Simulation summary

Crystal & Space group & System & Theory & Remark & Result & experiment \\
\hline
monoclinic InKS₂ & C2/c & - & r2SCAN+rVV10 & - & volume 27.7 Å³ per atom & volume = 27.91 Å³/atom (diffraction) \\
alpha-NaO₃V & - & - & revPBE+D3 & - & volume 13.8 Å³ per atom & NaO3V (Cc): volume = 13.74 Å³/atom (diffraction) \\
B2 PdSc & - & - & r2SCAN+D4 & - & lattice constant a 3.285 Å & a = 3.282 Å (CsCl type) \\
NbSe3 & P21/m & - & PBE+D3 & - & isotropic shear modulus 29.3 GPa; isotropic Young's modulus 73.8 GPa; isotropic Poisson's ratio 0.261; elastic constant C11 67.2 GPa; elastic constant C12 21.7 GPa; elastic constant C13 33.1 GPa & Young's modulus = 250 GPa (298 K, along chain axis, vibrating reed) \\
α-H₂Mg & P4₂/mnm & - & r²SCAN & - & lattice constant a 4.490 Å; lattice constant c 3.000 Å & a = 4.517, c = 3.021 Å (rutile, 298 K) \\
tetragonal C₂Ca & I4/mmm & - & r2SCAN+D3 & - & volume 15.7 Å³ per atom & C2Ca (P-1): volume = 16.32 Å³/atom (diffraction) \\
CsErZnTe3 & Cmcm & - & optB86b-vdW & - & formation energy -1.11 eV per atom & - \\
nantokite (ClCu) & - & - & PBE0 & - & computed least direct gap 3.07 eV & band gap = 3.39 eV (2 K) \\
monoclinic BaO₁₂Sm₂Ti₄ & Pm & - & PBE+D3 & 4f levels left out & computed band gap 2.33 eV & - \\
CdI2-type GeI₂ & - & geometry from r2SCAN plus rVV10 nonlocal correlation & G₀W₀@r2SCAN, plus r2SCAN's shift by spin-orbit coupling & - & computed least direct gap 2.74 eV & band gap = 2.59 eV (optical measurement) \\
gamma-CuI & F4̄3m & - & BEEF-vdW & - & longitudinal speed of sound 3.05 km/s; transverse speed of sound 1.57 km/s; Debye temperature 167 K & longitudinal speed of sound = 2.797 km/s (zincblende, single crystal, 300 K, Hill average of single-crystal constants, ultrasonic pulse), Debye temperature = 181 K (zincblende) \\
Pb3O4 & P42/mbc & - & BLYP & - & volume 21.0 Å³ per atom & volume = 18.20 Å³/atom (293 K, diffraction) \\
orthorhombic LaPt & Cmcm & - & optB88-vdW & - & volume 25.4 Å³ per atom & - \\
orthorhombic I₂Mo & Cmce & - & PET-MAD (a learned potential that was trained on r2SCAN), at its own relaxed structure and not DFT's & - & formation energy -0.46 eV per atom & formation enthalpy = -105 kJ/mol \\
orthorhombic CdSb & Pbca & - & r2SCAN0 & - & isotropic shear modulus 25.4 GPa; isotropic Young's modulus 65.2 GPa; isotropic Poisson's ratio 0.283; elastic constant C11 79.2 GPa; elastic constant C12 36.4 GPa; elastic constant C13 30.2 GPa & - \\
cubic perovskite KMnF3 & Pm-3m & - & revPBE & - & formation energy -2.51 eV per atom & - \\